Calculated properties

Cd2Zn3O5 [Imm2] by MACE-MPA-0 (machine-learned potential) => volume 14.0 Å³/atom
Sn₂S₃Se [No. 8] by r²SCAN+D3(BJ) => volume 23.8 Å³/atom
HfSn₂S₅Se [No. 8] by PBE+D3(BJ) => volume 22.9 Å³/atom
α-SnS by PBE => volume 25.5 Å³/atom; vs experiment: volume 24.54 Å³/atom (diffraction)
LuAlO₃ [No. 161] by PBEsol => volume 10.1 Å³/atom
MoRu [No. 187] by PBEsol => volume 14.3 Å³/atom
AgCoGaO₃ [No. 31] by PBE => volume 12.0 Å³/atom
Ga₃NAs₂ [No. 156] by LDA => volume 18.3 Å³/atom
zincblende CdS [No. 216] by PET-OMat-S (machine-learned potential) => volume 26.2 Å³/atom; vs experiment: volume 24.81 Å³/atom (diffraction)
Nb₂O₅ [No. 11] by PET-OMat-S+D3(BJ) (machine-learned potential) => volume 13.0 Å³/atom; vs experiment: Nb2O5 (C2/c): volume 11.91 Å³/atom (diffraction)
K₃PtO₂ [No. 136] by SevenNet-0 (machine-learned potential) => volume 22.8 Å³/atom
m-GaTe by PET-MAD-S 1.6+D3(BJ) (machine-learned potential) => volume 30.3 Å³/atom; vs experiment: volume 29.94 Å³/atom (diffraction)